## Fe2SeTe, sheet
LDA results
remark: doubtful
work function: 4.62 eV

## fcc Fe (Fm-3m)
PBE results
remark: not the ground state
bulk modulus: 215 GPa
expt.: bulk modulus 127 GPa (fcc, zero-pressure value from linear pressure fit, synchrotron X-ray diffraction)

## Ge$_5$C$_3$ (#8)
PBEsol results
volume: 14.4 Å³/atom

## Mg$_3$Cu$_5$O$_8$ (magnesium copper oxide) (#6)
SevenNet-0 (machine-learned potential) results
volume: 11.9 Å³/atom

## SrSn$_2$Sb$_2$ (strontium tin antimonide) (#164)
RPBE results
density of states within about 0.2 eV of the Fermi level: 0.529 states/eV per atom

## TaC (Fm-3m), on the lattice of ZrC
LDA results
mean distance to the nearest neighbour: 2.321 Å
mean distance from the Ta site to its 6 nearest neighbours: 2.321 Å

## Be2Hf2AlSb (P-6m2)
PET-OMAD-S (machine-learned potential) results
shear modulus (Hill average): 62.59 GPa
Young's modulus (Hill average): 158.2 GPa
elastic constant C11: 196.7 GPa
elastic constant C12: 72.72 GPa
elastic constant C13: 88.38 GPa
elastic constant C33: 129.2 GPa

## SnGeSi$_2$O$_8$ (#6), under 2.5 GPa pressure
PBE results
lattice constant a: 4.388 Å
lattice constant b: 2.882 Å
lattice constant c: 8.950 Å
density: 5.509 g/cm³
mean distance to the nearest neighbour: 1.844 Å
shortest distance from Ge to its first shell of neighbours: 1.877 Å

## Ga$_3$AlP$_2$As$_2$ (#38), uniaxially strained by +1.2% along [010]
HSE06@PBE results
computed smallest direct gap: 1.725 eV

## GdTaO4 (P2/c)
PET-OMat-S (machine-learned potential) results
volume: 13.0 Å³/atom
expt.: volume 12.61 Å³/atom (diffraction)

## W$_2$MoCrN$_4$ (tungsten molybdenum chromium nitride) (#156)
PBE results
remark: doubtful
volume: 9.8 Å³/atom

## Zr$_2$Rh$_4$AlAs (zirconium rhodium aluminum arsenide) (#166)
PET-OMAD-S (machine-learned potential) results
formation energy: -0.80 eV/atom